When orthorhombic GaTaO4 [Cmmm] is calculated with r2SCAN meta-GGA, the total magnetic moment per atom is 0.0 μ_B/atom.
When the (310) surface of Ti4TaN4 [I4/m] is calculated with r2SCAN meta-GGA, the surface formation energy is 1.8 J/m2.
We ran r2SCAN with the coupling to phonons on rhombohedral Nb3As2Te2 [R3m] and found that its r2SCAN Sommerfeld coefficient is 16.90 mJ/(mol K²).
When MoO3 [P-1] is calculated with HSE06 hybrid DFT, the theoretical min. direct gap is 2.91 eV. In the lab, MoO3 (orthorhombic alpha-MoO3, Pnma) shows a smallest direct gap of 3.2 eV (nanostructure, diffuse reflectance spectroscopy).
When ZnN2O2F4 [C2/m] is calculated with HSE06+D3, the cell volume per atom is 12 Å³/atom.
When monoclinic Pb2DyTaO6 [P21/c] is calculated with r2SCAN meta-GGA, the E_f is -2.6 eV/atom.
When a (10-11) slab of trigonal SnGeSiO6 [P312] is calculated with r2SCAN meta-GGA, the surface formation energy is 1.5 J/m2.
When Bi2GeTe4 [R-3m] is calculated with HSE06 with spin-orbit coupling, the signed inversion gap at the HSE06 level (positive if normal, negative if inverted) is -0.35 eV.
We ran Boltzmann equation in PET-MAD, on a structure that the potential relaxed and DFT didn't on monoclinic Cs2BaMo2O8 [C2/c] (temperature: 300) and found that its mode-averaged relative phonon linewidth ⟨Γ/ω⟩ (MLFF + BTE, 300 K) is 14.12 %.
When orthorhombic Ba4Bi2S [Pbam] is calculated with r2SCAN+rVV10, the bulk modulus is 28 GPa.
When a (101) slab of monoclinic Zr4N5 [C2/m] is calculated with DFT (PBEsol), the WF is 3.2 eV.
We ran r2SCAN+rVV10 on In4GaN5 [P42/mnm] and found that its bulk modulus is 142 GPa.
We ran r2SCAN, from the optical spectrum on cubic La12Rh6Bi [Im-3] and found that its intraband plasma energy ħω_p is 1.79 eV.
When B2O3NH3 [R3] is calculated with r2SCAN meta-GGA, the crystal density is 1.92 g/cc, the signed distance to the hull of all other phases (positive above) is 43 meV/atom and the E_coh is 5.20 eV/atom.
We ran r2SCAN+rVV10 on rhombohedral Ca3Y2Te3Se2 [R3m] and found that its elastic shear modulus is 32 GPa and its Young's modulus is 80 GPa.
When orthorhombic BaPdP2O7 [Pnma] is calculated with HSE06 hybrid DFT, the theoretical band gap E_g is 3.2 eV.
We ran HSEsol on cubic HfSi [F-43m] and found that its total magnetic moment per atom is 0.0 μ_B/atom.
We ran r2SCAN meta-GGA on orthorhombic CaNd3Te4 [Cmmm] and found that its E_f is -1.7 eV/atom.
We ran ensemble Monte Carlo (on r2SCAN's valleys corrected by HSE06) on monoclinic Li2GeSe3 [Cc] (remark: with couplings borrowed from higher states) and found that its electron drift velocity v_d at E = 100 kV/cm is 0.21 10⁷ cm/s.
We ran r2SCAN+U on trigonal NiSiO4 [P-3m1] and found that its bulk modulus is 62 GPa.
When monoclinic Pt5Ge2 [C2/c] is calculated with r2SCAN meta-GGA, the crystal density is 16.40 g/cc, the signed distance to the hull of all other phases (positive above) is 3 meV/atom, the E_coh is 5.53 eV/atom and the N(E_F) is 0.47 per eV per atom.
When tetragonal Ta9Ir8AuGa2Ge7 [I-4m2] is calculated with r2SCAN meta-GGA, the E_f is -0.6 eV/atom.
We ran r2SCAN meta-GGA on monoclinic CsHgAlTe3 [P21/c] and found that its E_f is -0.7 eV/atom.
When 2H delafossite AuAlO2 (temperature: 300) is calculated with Boltzmann equation in r2SCAN, the average lattice thermal conductivity at 300 K from the Boltzmann transport equation with r2SCAN is 38.08 W/(m K), the κ_lat along the lowest-conductivity axis (T = 300 K, r²SCAN) is 34.97 W/(m K), the lattice thermal conductivity anisotropy κ_max/κ_min at 300 K (r2SCAN) is 1.1, the r2SCAN average phonon linewidth-to-frequency ratio at 300 K is 0.8 % and the off-diagonal share of the lattice thermal conductivity at 300 K from r2SCAN Boltzmann transport is 0.50 %.